Simulation summary

| Compound | Space group | System | Method | Result | observed |
|---|---|---|---|---|---|
| Ni4MgLi3O8 | C2/m, monoclinic | - | DFT-HSE06 | band gap by HSE06 1.55 eV | - |
| Au4CuTlS3 | Cc, monoclinic | - | r2SCAN+rVV10 | formation energy -0.15 eV/atom | - |
| LuRhGe | Pnma | - | DFT-PBEsol | volume 17.4 Å³/atom | volume = 17.73 Å³/atom (diffraction) |
| MoKCl6 | P21/m, monoclinic | - | r2SCAN+U+rVV10 | net magnetic moment 0.00 μB/atom | - |
| KRbO | P4/nmm, tetragonal | - | DFT-r2SCAN | formation energy -1.09 eV/atom | - |
| Zr2PdNaF11 | C2/m, monoclinic | - | DFT-r2SCAN | calculated band gap 2.38 eV | - |
| Nd2SbO2 | I4/mmm, tetragonal | - | DFT-r2SCAN | volume 21.9 Å³/atom | - |
| HgSr2O3 | Amm2, orthorhombic | metal: Li | DFT-r2SCAN | reduction limit against Li 2.25 V; capacity for Li of the first step of reduction 126 mAh/g | - |
| Na2RbBO3 | Pmmn, orthorhombic | gap: G0W0, wavelength: 589, thickness: 500 | r2SCAN with independent particles and G0W0's gap, at 589 nm | refractive index at 589 nm, if that lies below the direct gap 1.53; birefringence at 589 nm, if that lies below the direct gap 0.034 | - |
| CoVGe | Pnma, orthorhombic | - | DFT-r2SCAN | volume 12.9 Å³/atom | - |
| MnCaO2 | R-3m, rhombohedral | element: Mn | PBEsol+U+V (U and V by linear response) | largest moment of an atom by PBEsol+U+V 4.31 μB | - |
| Li2Si2O5 | P2/c, monoclinic | - | PBEsol, Reuss's bound at 300 K | Reuss bulk modulus at 300 K by PBEsol 66 GPa | - |
| CuRb2P | Cmcm, orthorhombic | - | r2SCAN+rVV10 | volume 28.4 Å³/atom | - |
| ZnMnNb | P-62m, hexagonal | - | DFT-r2SCAN | calculated band gap 0.00 eV | - |
| Mo3Mg2BaO12 | R-3c, rhombohedral | - | r2SCAN+U | calculated band gap 4.58 eV | - |
| Li2SrCaN2 | P-4m2 | - | AFQMC on the volume (against r2SCAN) | correction by AFQMC to the volume 1.0 % | - |